Computed values

[DSH] CdMgSe2 (Amm2, #38): theoretical energy gap = 2.93 eV
[PET-OMat-S+D3(BJ) (machine-learned potential)] C12H12Br2Cl2CuN2 (P-1), +3% biaxial strain in the (001) plane: average volume per atom = 12.3 Å3/atom [observed: unstrained C12H12Br2Cl2CuN2 (P-1): volume 12.40 Å³/atom (111 K, diffraction)]
[GGA-PBEsol] PtHg4Cu3 (Pmmm): theoretical energy gap = 0.00 eV
[r²SCAN] Au4Pd4Ge (I4/mmm): average volume per atom = 16.2 Å3/atom
[r²SCAN] Fe5Mn2Ti (I4/mmm, #139), at a pressure of 2.5 GPa (remark: doubtful: it relaxed to a cell whose proportions differ from the given one's by over 8%): magnetic moment per atom = 2.33 Bohr magnetons per atom
[HSEsol] C8H2F4S4 (C2/m), at 4.5 GPa: theoretical Eg^dir = 2.789 eV
[r2SCAN+D3(BJ)] C18H14O2S2 (P-1, #2) (remark: doubtful): harmonic average of the effective mass of holes over crystal directions = 1.545 m₀
[GGA-PBEsol] NbMoSi (Pnma), at 5 GPa: theoretical energy gap = 0.00 eV
[PET-OMAD-S (machine-learned potential)] Sn2Pb2MgTe5 (R3m, #160): bulk modulus = 41 GPa
[HSE] SnAuCu (I4/mmm, #139), +3.6% [100] uniaxial strain, lateral dimensions fixed: D(E) averaged from about 0.2 eV below to about 0.2 eV above EF = 0.256 states/eV per atom, energy relative to the unstrained structure = 9.722 meV per atom, uniaxial stress (tension positive) = 4.407 GPa
[r²SCAN] Co8BC3 (C2/m, #12), treated as non-magnetic: D(E) averaged from about 0.4 eV below to about 0.4 eV above EF = 1.036 states/eV per atom, energy difference ΔE relative to the calculation started from ferromagnetic (FM) order = 31.72 meV per Co atom
[GGA-PBEsol] delta-ULu6O12 (remark: doubtful): harmonic average of the effective mass of holes over crystal directions = 2.377 m₀
[r²SCAN] AlPd7 (Fm-3m, #225): average volume per atom = 14.7 Å3/atom
[LDA] Au3RhKC6N6 (P312, #149): magnetic moment per atom = 0.05 Bohr magnetons per atom
[EV93] BeCdGe2As4 (I-4): electron effective mass = 0.23 m₀
[r²SCAN] Al4Ag3InCo2 (Amm2, #38): magnetic moment per atom = 0.13 Bohr magnetons per atom
[SOGGA11-X] chalcopyrite CuBSe2 (I-42d), -4.5% biaxial strain in the (001) plane: theoretical Eg^dir = 4.754 eV, optical transition energy (median) = 8.123 eV
[LDA] GaCa3 (P4/mmm, #123): average volume per atom = 30.1 Å3/atom
[GGA-PBEsol] Al4Ga2P3As3 (Cm, #8): average volume per atom = 21.6 Å3/atom
[HSE] Pt2Ag5 (I4/mmm, #139): average volume per atom = 16.8 Å3/atom
[HSE] Hf3Pt (Pm-3n): average volume per atom = 19.6 Å3/atom
[r2SCAN+rVV10] Fe3Au8 (C2/m), spins ferromagnetic: magnetic moment per atom = 0.92 Bohr magnetons per atom
[GGA-PBEsol] SnInAg6 (P-6m2, #187): reflectivity R(λ = 589 nm) = 76.52 %, refractive index at 589 nm = 1.445, 589 nm extinction coefficient = 4.317, 193 nm extinction coefficient = 1.493
[r²SCAN] Pb2SnTeO4Br2 (Amm2, #38), biaxial ε∥ = +2.4%, (100) plane: average volume per atom = 21.1 Å3/atom
[GGA-PBEsol] Al7Cd2Y3 (R-3m, #166): formation energy from the elements = -0.38 eV per atom
[r2SCAN+D3(BJ)] C2H7N3O2 (P-1), at 4 GPa: a-axis length = 4.011 Å, unit cell dimension b = 6.145 Å, ρ = 1.834 g/cm3, average nearest-neighbour interatomic distance = 1.123 Å, minimum distance from N to its nearest neighbors = 1.026 Å, d_max from N to its first coordination shell = 1.445 Å [observed: C2H7N3O2 (P-1): a = 4.345, b = 6.295, c = 8.543 Å (single crystal, 293 K, single-crystal X-ray diffraction, on the paper's own axes)]
[PET-OMat-S (machine-learned potential)] SnCr4 (I4/m, #87): formation energy from the elements = 0.23 eV per atom
[SevenNet-l3i5 (machine-learned potential)] Y6C2N (C2/m, #12): average volume per atom = 22.5 Å3/atom
[r²SCAN] AlAgZr (P-62m, #189) (remark: without LO-TO splitting): highest optical phonon frequency at Γ = 320 cm⁻¹
[LDA] C4H5N3O2 (P1, #1), +2% [010] uniaxial strain, lateral dimensions fixed: harmonic average of the effective mass of holes over crystal directions = 1.741 m₀
[GGA-PBEsol] TaCa2ScO6 (Fm-3m, #225): electron effective mass = 0.53 m₀
[mTASK] Sn5S2SeTe2 (I4mm, #107) (remark: doubtful): onset energy of strong light absorption (abs. coeff. 10/μm) = 0.825 eV